Formula	Symmetry	Method	Formation energy [eV per atom]	lab value
AgCuScZn	No. 216	HSE06	-0.2	-
GaHfZr$_4$	No. 123	PBEsol	-0.2	-
NbRu$_6$Si$_4$W	No. 139	HSE06	-0.7	-
Pt$_2$Si	No. 225	MACE-MPA-0 (machine-learned potential)	-0.7	Pt2Si (I4/mmm): formation enthalpy = -190 kJ/mol, or -0.64 eV/atom (298.15 K, calorimetry)